DFT results

* tantalum oxytrifluoride (TaOF3) in Cmcm: HSE06 computed minimum direct band gap 4.85 eV
* Si4BC4P in R3m: r2SCAN volume 10.7 A^3/atom
* RbSnBr3 in P4/mbm: r2SCAN+rVV10 volume 36.6 A^3/atom
* YbB2 in P6/mmm: PBE mass per unit volume 9.31 g/cm3, decomposition energy (negative if stable) 35 meV/atom, cohesive energy Ec 5.12 eV/atom, D(EF) 1.14 per eV per atom; vs observed: density = 9.47 g/cm³ (hexagonal, theoretical (X-ray) density)
* KInCl2 in Cmcm, (010) surface: r2SCAN+rVV10 IP 5.10 eV
* beta-gallia, (100) face: r2SCAN IP 7.31 eV
* half-Heusler ZrRhSb: an optimally tuned hybrid (PBE-based) tuned amount of Fock exchange in the short range 15.9 %, second central moment of the Wannier function used in the tuning procedure 4.74 Å²
* TbCo2P2 in I4/mmm: r2SCAN (remark: 4f moments left out; the magnetic order is undecided) total magnetic moment per atom 0.00 Bohr magnetons per atom
* half-Heusler VRuSb in F-43m: r2SCAN+rVV10 formation energy from the elements -0.31 eV/atom
* CaZnGa2O5 in Cmcm: r2SCAN volume 10.3 A^3/atom
* ThIr3Ge2 in P6/mmm: r2SCAN+rVV10 total magnetic moment per atom 0.00 Bohr magnetons per atom
* Cs2Cd2O3 in P21/m: r2SCAN+rVV10 mass per unit volume 5.95 g/cm3, decomposition energy (negative if stable) 13 meV/atom, cohesive energy Ec 3.12 eV/atom
* K2EuPt2 in P-3m1: PBE mass per unit volume 6.69 g/cm3, decomposition energy (negative if stable) 299 meV/atom, cohesive energy Ec 3.24 eV/atom, D(EF) 0.99 per eV per atom
* rhombohedral LaAlO3 in R-3c: NEVPT2 position of the Cr³⁺ ⁴T_2 absorption band 2.53 eV, Cr³⁺ ⁴T1(F) band energy 3.59 eV
* LaNiSi2 in Cmcm, (131) face, spin-paired calculation: r2SCAN WF 3.47 eV
* Pd3Au-coated palladium (111) at 50 °C under a strain of −2%: PBE d-band center -1.89 eV, minimum energy change for swapping with a second-layer atom 0.43 eV, E_ads,CO -1.82 eV, CO* coverage 0.50 ML
* TaO(AsO4) in P4/n: DD-r2SCANH with spin-orbit coupling lowest direct band-to-band transition energy minus band gap in DD-r2SCANH 0.29 eV
* yttrium oxytungstate (Y2WO6) in P-421m: r2SCAN volume 12.9 A^3/atom; vs observed: Y2WO6 (P212121): volume = 13.01 Å³/atom (diffraction)
* Na7Lu8AuS16 in C2: r2SCAN volume 22.0 A^3/atom
* CN-terminated Ge(111) at a strain of +1.2%: HSE06 IE 8.98 eV, electron affinity 8.58 eV
* LaB6 in Pm-3m: PBE volume 10.2 A^3/atom; vs observed: volume = 10.26 Å³/atom (diffraction)
* orthorhombic lanthanum borate: r2SCAN+rVV10 volume 12.2 A^3/atom; vs observed: volume = 12.52 Å³/atom (diffraction)
* Y3InN in Pm-3m, (110) face: PBE WF 2.65 eV
* IrPS in P21/c: HSE06 bandgap calculated with the HSE06 hybrid functional 0.00 eV